r²SCAN predicts that MnAc4 [P-3m1] has an average volume per atom of 41.5 Å³ per atom. r²SCAN+D4 gives gadolinium(II) chloride [R3m] an average volume per atom of 26.5 Å³ per atom. In experiments on NaCl (Fm-3m), the volume is 22.43 Å³/atom (298 K, diffraction). r²SCAN gives common salt [I4/mcm] an average volume per atom of 30.3 Å³ per atom. HSE predicts that BeSm2B2O7 [P2_12_12_1] has an average volume per atom of 10.0 Å³ per atom.